First-principles data

| formula | symmetry | method | heat of formation [eV atom⁻¹] | experiment |
|---|---|---|---|---|
| Hf₃Ru₃SiAs₂ | P6̄2m | r2SCAN meta-GGA | -0.95 | - |
| B2 RuGa | Pm-3m | r²SCAN+rVV10 | -0.34 | formation enthalpy -70.8 kJ/mol (give or take 0.024, by direct synthesis calorimetry) |
| Ag2GeTeS2 | Cc | r²SCAN+rVV10 | -0.21 | - |
| CsAg₂AuTe₂ | C2/m | r²SCAN+rVV10 | -0.43 | - |